How well do first-principles methods describe C10H4CuN5O2 (P-1)?

Volume: calculated: r²SCAN+rVV10 11.45 Å³/atom | measured: 12.22 Å³/atom (295 K, diffraction)